Calculated properties

We ran TPSS on Nb2CoCu [#6] and found that its electronic DOS in a window of about ±0.2 eV centered on the Fermi energy is 0.973 states/eV per atom and its average vF is 2.815 10⁵ m/s. When ZrSe3 [#11] is calculated with r2SCAN+rVV10, the calculated direct band gap is 0.883 eV. When ordered Hf0.5Ti0.5N [#187] is calculated with r2SCAN, the average volume per atom is 11 Å^3/atom. When HfSSe [#156] (ε_biax = -1% in the (0001) plane) is calculated with LDA, the calculated bandgap is 0.3 eV. We ran PET-OMat-S (machine-learned potential) on ordered In0.5Al0.5P [#216] and found that its configurational energy (P-4m2 ordering taken as zero) is 15.60 meV per atom. When Tl2ZnTiS4 [#12] is calculated with PET-MAD-S 1.6 (machine-learned potential), the lowest ω_opt(Γ) (< 0 if imaginary) is -40.92 cm-1. We ran AM05 on Ge5Si3 [P3m1] (+3% biaxial strain in the (0001) plane) and found that its average volume per atom is 23 Å^3/atom. When YTaBr7Cl [P1] (-2.4% biaxial strain in the (100) plane) is calculated with LDA, the calculated bandgap is 1.2 eV. When ordered InP0.25As0.75 [#156] is calculated with LDA, the heat of formation is -0.2 eV/atom. When LiInHf2O6 [#25] (at 3 GPa) is calculated with HSE06@PBE, the calculated bandgap is 3.8 eV. We ran LAK on Mg2GePBr3 [#123] (in the Mg2SnPBr3 lattice) (remark: doubtful) and found that its electronic DOS in a window of about ±0.2 eV centered on the Fermi energy is 0.081 states/eV per atom. We ran TPSS on cubic SrTiO3 [#221] (remark: doubtful: it includes the strain energy of another functional's geometry) and found that its heat of formation is -3.2 eV/atom. Experiment gives it a formation enthalpy of -1653 kJ/mol (perovskite, galvanic cell measurements).